Computed values

compound & space group & system & functional & remark & result & experiment \\
\hline
MoSeTe & R3m & free-standing 2D crystal, 4-layer slab & DFT-LDA & - & calculated band gap 0.00 eV & - \\
Nb2Cr2CN & P4mm & - & DFT (PBEsol) & - & bulk modulus 299 GPa & - \\
Zr2NiZnAl2 & C2/m & - & PET-OMat-S (machine-learned potential) & - & bulk modulus 113 GPa & - \\
Sr2CuO2I2 & - & La substituting for Sr in a sheet, 25% La & LDA (VWN) & - & density of states within about 0.4 eV of the Fermi level 0.092 states/eV per atom & - \\
chalcostibite CuSbS2 & Pnma & (100) face, d_slab = 9.0 Å & DFT (PBEsol) & - & electron affinity 4.81 eV & CuSbS2 (Pnma): electron affinity = 3.43 eV (XPS) \\
ordered Sn0.5Ge0.5 & R-3m & - & rVV10 & doubtful & density of states within about 0.2 eV of the Fermi level 0.055 states/eV per atom & - \\
ZnGeN2 & R3m & substitutional vanadium impurity at the germanium site, 1 of 7 replaced & DFT-LDA & - & calculated gap between filled and empty levels 0.000 eV & - \\
PbCd4Se5 & Imm2 & - & DFT (PBE) & - & lattice constant a 4.427 Å; lattice constant b 22.81 Å; lattice constant c 6.296 Å; density 5.493 g/cm³; mean distance to the nearest neighbour 2.713 Å; shortest distance between two atoms 2.682 Å & - \\
In2Ga3P3As2 & Cm & neutral missing phosphorus atom (next to 1 Ga and 3 In), supercell size: 30 atoms & DFT-LDA & doubtful & net spin moment of the cell 0.000 μB; largest spin moment on one atom 0.000 μB & - \\
GeSe2 & I-42d & - & DFT (PBE) & - & calculated widest gap near the Fermi level 1.621 eV; calculated gap between filled and empty levels 1.621 eV & GeSe2 (amorphous): optical gap = 2.25 eV \\
CdZn5O6 & Pmm2 & substitutional indium impurity at the zinc site (site 1 of 3), 1 of 10 replaced & DFT (PBE) & - & lattice constant a 3.347 Å; lattice constant b 10.18 Å; lattice constant c 4.743 Å; mean distance from the doped site to its 4 nearest neighbours 2.116 Å; change in volume per atom 3.047 % & - \\
InGa3SbP3 & R3m & - & r2SCAN meta-GGA & - & Vickers hardness (empirical estimate) 6.457 GPa; longitudinal speed of sound in a polycrystal 5.201 km/s; transverse speed of sound in a polycrystal 3.004 km/s; elastic Debye temperature 346.2 K & - \\
Ti2NbVN4 & Pmmm & - & DFT (PBE) & - & density of states within about 0.4 eV of the Fermi level 0.597 states/eV per atom & - \\
RuS2 & Pnnm & - & DFT (PBE) & - & energy of formation -0.54 eV/atom & RuS2 (Pa-3): formation enthalpy = -205.9 kJ/mol (298 K) \\
KSnP & P63mc & neutral missing tin atom, vs. pure elements, 24 atoms/cell & PET-OMat-S (machine-learned potential) & - & defect formation energy 2.49 eV & - \\
ordered Sc0.5Ga0.5N & R-3m & substitutional germanium impurity at the gallium site, 1 of 7 replaced & LAK & doubtful: it includes the strain energy of another functional's geometry & substitution energy 2.43 eV & - \\
InGa4AlN6 & Cm & (010) face, d_slab = 14.7 Å & r2SCAN meta-GGA & - & surface energy 1.84 J/m2 & - \\
CoNi2Al3 & P-3m1 & (10-10) face, d_slab = 14.0 Å & r2SCAN meta-GGA & doubtful: it includes the strain energy of another functional's geometry & surface energy 2.23 J/m2 & - \\
Rh2CoNiAl4 & P4/mmm & neutral aluminum-on-cobalt antisite defect, supercell size: 32 atoms & DFT (PBEsol) & - & mean outward shift of the defect site's first shell of neighbours 0.111 Å; largest shift of a host atom 0.112 Å & - \\
Cd2Zn3S3Te2 & R3m & - & PET-OMat-S (machine-learned potential) & without LO-TO splitting & top optical phonon 305 cm-1 & - \\
ordered W0.25Mo0.75S2 & Pmm2 & substitutional bromine impurity at the sulfur site (site 4 of 4), 1 of 16 replaced & r2SCAN+D3(BJ) & - & substitution energy 1.58 eV & - \\
Al5PSb2As2 & Cm & - & revPBE+D3(BJ) & doubtful: it includes the strain energy of another functional's geometry & energy of mixing from Al5PAs4 and Al5PSb4 in the Imm2 structure 16.59 meV/atom & - \\
SnGe2Sb6Te12 & - & free-standing 2D crystal & DFT (PBE) & - & energy of formation -0.12 eV/atom & - \\
rock-salt AgBr & Fm-3m & - & DFT (PBEsol) & - & volume 22.9 Å³/atom & volume = 24.04 Å³/atom (diffraction) \\
Hg3ZnSe2Te2 & Cm & (010) surface, 10.9 Å film & WC & doubtful: it includes the strain energy of another functional's geometry & surface energy 0.27 J/m2 & - \\
NiWO4 & P2/c & (001) surface, 4.9 Å film & PBE+U & - & largest spin moment on one atom 1.748 μB & - \\
β-SnTe & - & (001) face, d_slab = 15.7 Å & WC & - & ionization energy 4.18 eV & - \\
GaAl2BP4 & Pmm2 & substitutional silicon impurity at the boron site, 1 of 4 replaced & r2SCAN meta-GGA & - & calculated widest gap near the Fermi level 0.971 eV; calculated gap between filled and empty levels 0.000 eV & - \\
LiMg7 & Im-3m & - & MEAM (force field) & - & bulk modulus 34 GPa & - \\
MnCrAl2O4Cl4 & Fmm2 & sheet, 1 layer & HSE06 hybrid DFT & - & calculated band gap 1.91 eV & - \\
ordered Ge1.5Si1.5N4 & R3 & neutral germanium-on-silicon antisite defect, vs. pure elements, 28 atoms/cell & PW91 & doubtful: it includes the strain energy of another functional's geometry & defect formation energy 2.64 eV & - \\
ZrTe2 & P-3m1 & free-standing 2D crystal, 2-layer slab & PBE+D3(BJ) & - & density of states within about 0.2 eV of the Fermi level 0.321 states/eV per atom & - \\